Computed values

[r²SCAN] rubidium tellurite (space group P-3): volume = 22.9 Å³/atom; vs lab value: Rb2TeO3 (C2/m): volume 22.73 Å³/atom (diffraction)
[r2SCAN+U+rVV10] ScTi3O6 (space group I2_13): volume = 11.2 Å³/atom
[r²SCAN] KSnAs (space group P6_3mc): volume = 31.6 Å³/atom; vs lab value: volume 31.13 Å³/atom (diffraction)
[GGA-PBEsol] Rb2Pd7As4 (space group R-3m): volume = 20.7 Å³/atom
[r²SCAN] CeIrSi3 (space group I4mm): volume = 17.6 Å³/atom
[r2SCAN+rVV10] RhO(OH) (space group P212121), no spin: volume = 8.1 Å³/atom
[r²SCAN] Na2LiVO4 (space group Pc): volume = 13.0 Å³/atom
[r²SCAN] CaSc2ThO6 (space group P2_1/m): volume = 12.8 Å³/atom
[r²SCAN] sodium hydrogen selenide (space group Cc): volume = 24.9 Å³/atom
[GGA-PBE] Ba3Os2O9 (space group R-3m): volume = 14.2 Å³/atom
[r²SCAN] mercuric fluoride (space group Cmce): volume = 14.8 Å³/atom; vs lab value: HgF2 (Fm-3m): volume 14.17 Å³/atom (diffraction)
[r²SCAN] Cs2MoSe4 (space group I4_1/a): volume = 56.8 Å³/atom
[r2SCAN+rVV10] ZnCoSe2 (space group R3m): volume = 21.7 Å³/atom
[r²SCAN] Na3Tl3Pb2F10 (space group C2/m): volume = 16.5 Å³/atom
[PBE+D3] silver carbonate (space group P1): volume = 13.0 Å³/atom; vs lab value: Ag2CO3 (P21/m): volume 12.57 Å³/atom (diffraction)
[r2SCAN+D4] P2O2F4 (space group P-1): volume = 14.9 Å³/atom
[r²SCAN] LiMg4B3N6 (space group Im-3m): volume = 10.4 Å³/atom
[r2SCAN+U] PbNi3O6 (space group R3): volume = 10.4 Å³/atom
[r2SCAN+U] FeH2B2O5 (space group Cm): volume = 8.2 Å³/atom
[GGA-PBE] NaNb2O4 (space group Pnnm): volume = 13.1 Å³/atom
[GGA-PBE] TiSnSb (space group Fddd): volume = 22.1 Å³/atom; vs lab value: volume 21.56 Å³/atom (diffraction)
[r²SCAN] calcium sulfate (space group P-6m2): volume = 14.3 Å³/atom; vs lab value: CaSO4 (Cmcm): volume 12.76 Å³/atom (diffraction)
[r²SCAN] CsOsO3 (space group P-6m2): volume = 18.4 Å³/atom
[r2SCAN+rVV10] CuInSiTe4 (space group I-4): volume = 30.9 Å³/atom